Computed values

Mg₂SSe (P4̄m2, No. 115), -2% [100] uniaxial strain / DD-r2SCANH / theoretical direct band gap 4.653 eV
CKNS (Pbcm, No. 57), +2% [100] uniaxial strain / PBEsol / lowest optical-branch frequency at the BZ center (negative for an imaginary mode) 61.43 cm-1 / mean electronic dielectric constant ε∞ 2.941 / n∞ (orientational average) 1.715 [measured: unstrained CKNS (Pbcm): refractive index 1.66 (at 589 nm)]
AsI₄O₁₂Rb (C2, No. 5) / MACE-MPA-0 (machine-learned potential) / V/N 19.6 Å³ per atom
Cd₄MgTe₅ (R3m, No. 160) / PBEsol / effective mass of electrons 0.08 m_e
I₃Sb (P3̄1m, No. 162) / LDA / shear modulus (VRH average) 6.75 GPa / E_Hill 17.29 GPa / elastic constant C11 29.22 GPa / elastic constant C12 9.73 GPa / elastic constant C13 5.87 GPa
C8H14O4 (P1), +0.5% biaxial strain in the (010) plane / HSE06+D3(BJ) / theoretical band gap 6.79 eV
D03 Fe₃Si / PBEsol / N(E) within ~0.2 eV of EF 0.904 states/eV per atom / average band velocity magnitude at EF 2.086 10⁵ m/s / spin polarization around the Fermi energy 13.19 % / highest spin magnetic moment among all atomic sites 2.484 Bohr magnetons [measured: ordered moment 1.2 μB (for Fe)]
C₂Sc₂Ta (C2/c, No. 15), biaxially strained by -1% in the (001) plane / HSE06 / theoretical band gap 0.00 eV
Fe6CoNi5 (P2/m), at 9 GPa / r2SCAN / N(E) within ~0.4 eV of EF 0.628 states/eV per atom / spin polarization around the Fermi energy -57.42 % / highest spin magnetic moment among all atomic sites 2.786 Bohr magnetons
As₄CaIr₄La (P4/mmm, No. 123), biaxially strained by +4.5% in the (001) plane / LDA / theoretical band gap 0.00 eV
S₃Sc₅SeSi (Cm, No. 8), biaxially strained by -3.6% in the (010) plane / r2SCAN / N(E) within ~0.2 eV of EF 0.387 states/eV per atom / average in-plane stress (tensile positive) -10.73 GPa
HfPtSe₆Sn (R3, No. 146), under an applied pressure of 3 GPa / r2SCAN+D3(BJ) / V/N 22.9 Å³ per atom
Co₅CuIn₆ (Cmmm, No. 65) / r2SCAN / N(E) within ~0.4 eV of EF 0.520 states/eV per atom / spin polarization around the Fermi energy -39.76 % / highest spin magnetic moment among all atomic sites 1.306 Bohr magnetons
MnNi₂PtW₂ (P4mm, No. 99) / HLE17 (remark: not the ground state) / N(E) within ~0.2 eV of EF 0.596 states/eV per atom / spin polarization around the Fermi energy 0.33 % / highest spin magnetic moment among all atomic sites 3.986 Bohr magnetons
HfSSe (P6₃mc, No. 186) / SCAN+rVV10 / theoretical band gap 1.03 eV
Rb2CaPbBr6 (Fm-3m), on the lattice of Cs2CaPbBr6 / PBEsol / effective mass of electrons 0.42 m_e
FSSc (Pmmn, No. 59) / HSE06+D3 / theoretical band gap 2.73 eV
AlMgPt₂ (P4/mmm, No. 123), -0.5% [001] uniaxial strain / PBEsol / N(E) within ~0.2 eV of EF 0.288 states/eV per atom / average band velocity magnitude at EF 7.197 10⁵ m/s / elastic strain energy 0.176 meV atom⁻¹ / σ (uniaxial, tension positive) -0.614 GPa
FePdSb (P4/nmm, No. 129), up-up-down-down spin configuration / LDA / highest spin magnetic moment among all atomic sites 1.965 Bohr magnetons / relative energy ΔE (FM start = 0) 12.42 meV per Fe atom
BiNa₂O₆Ta (R3, No. 146) / r2SCAN / theoretical direct band gap 2.077 eV
FK₃O₄Se (I4/mcm, No. 140) / LDA / theoretical band gap 3.97 eV
HLi₂S₄Sb (P1, No. 1) / PBEsol (remark: doubtful) / effective mass of electrons 0.50 m_e
IrSb (Fm3̄m, No. 225) / TM / V/N 19.3 Å³ per atom
Br₃GeH₄N (R3, No. 146) / LDA (remark: doubtful: it relaxed to a cell whose proportions differ from the given one's by over 8%) / effective mass of electrons 0.25 m_e